Computed values

According to r2SCAN+rVV10, anti-K2NiF4-type Ca$_{4}$As$_{2}$O has a V/N of 22.3 Å³ per atom.
According to r2SCAN meta-GGA, ZrMn6Ge6 in P6/mmm has a V/N of 14.1 Å³ per atom. Experimentally, ZrMn6Ge6 (P6/mmm) has a volume of 14.27 Å³/atom (diffraction).
At the r2SCAN+rVV10 level, zirconium silicon selenide (ZrSiSe) in I4/mmm shows a V/N of 19.3 Å³ per atom. Experimentally, ZrSiSe (P4/nmm) has a volume of 18.30 Å³/atom (diffraction).
At the r2SCAN meta-GGA level, K$_{2}$MoO$_{3}$(SO$_{4}$) in Cc shows a V/N of 16.4 Å³ per atom.
At the r2SCAN meta-GGA level, Na$_{10}$TaGaP$_{6}$ in Pc shows a V/N of 21.6 Å³ per atom.
At the r2SCAN meta-GGA level, Zr$_{19}$N$_{20}$ in P2$_{1}$/m shows a V/N of 12.3 Å³ per atom.
According to r2SCAN meta-GGA, MoRe$_{3}$Al$_{2}$ in P4mm has a V/N of 14.5 Å³ per atom.
At the r2SCAN+U+rVV10 level, beta′-MoO3 in P21/c shows a V/N of 12.8 Å³ per atom. In the lab, MoO3 (P21/c) shows a volume of 13.34 Å³/atom (diffraction).
At the r2SCAN+U level, KLiCu$_{2}$Si$_{4}$O$_{10}$F$_{2}$ in P$\bar{1}$ shows a V/N of 11.7 Å³ per atom.
At the HSE06+D3 level, W3O8(SO4) in P21 shows a V/N of 13.3 Å³ per atom.
At the r2SCAN meta-GGA level, cesium graphite (CsC$_{8}$) in Fddd shows a V/N of 14.1 Å³ per atom.
At the r2SCAN meta-GGA level, K$_{3}$Yb$_{2}$(PO$_{4}$)$_{3}$ in Ia$\bar{3}$d shows a V/N of 13.3 Å³ per atom.
According to HSE06 hybrid DFT, BaAgCuSiS4 in I-4 has a V/N of 22.1 Å³ per atom.
At the r2SCAN meta-GGA level, Sc$_{10}$RuRhPd$_{6}$CuHg in P4mm shows a V/N of 17.8 Å³ per atom.
At the r2SCAN meta-GGA level, Zr$_{2}$Ti$_{3}$N$_{6}$ in P$\bar{1}$ shows a V/N of 11.2 Å³ per atom.
According to r2SCAN meta-GGA, ScAg$_{3}$Hg$_{2}$ in C2/m has a V/N of 19.2 Å³ per atom.